First-principles data

LaGeNO2 in Pmma was studied in DFT-PBE, where its heat of formation equals -1.8 eV/atom. VMoS5 in #107 was studied in DFT-PBE, where its heat of formation equals -0.2 eV/atom. BiTeI in #186 was studied in r2SCAN+D3(BJ), where its heat of formation equals -0.5 eV/atom. In experiments on BiTeI (P3m1), the formation enthalpy is -82.58 kJ/mol (298 K, EMF data of Aliev and Babanly 2008). TaCo2Cu in #156 was studied in DFT-PBE (remark: doubtful: it includes the strain energy of another functional's geometry), where its heat of formation equals 0.3 eV/atom. In4GaScN6 in #8 was studied in optB88-vdW (remark: doubtful: it includes the strain energy of another functional's geometry), where its heat of formation equals -0.4 eV/atom. Within AM05, NiCoAl5 in R3m (remark: doubtful: it includes the strain energy of another functional's geometry) is found to have a heat of formation of -0.2 eV/atom. Ga2AlP3 in #146 was studied in DFT-PBE, where its heat of formation equals -0.5 eV/atom. Within SevenNet-0 (machine-learned potential), PbTi2HfS6 in #123 (remark: doubtful: it relaxed to a cell whose proportions differ from the given one's by over 8%) is found to have a heat of formation of -0.9 eV/atom.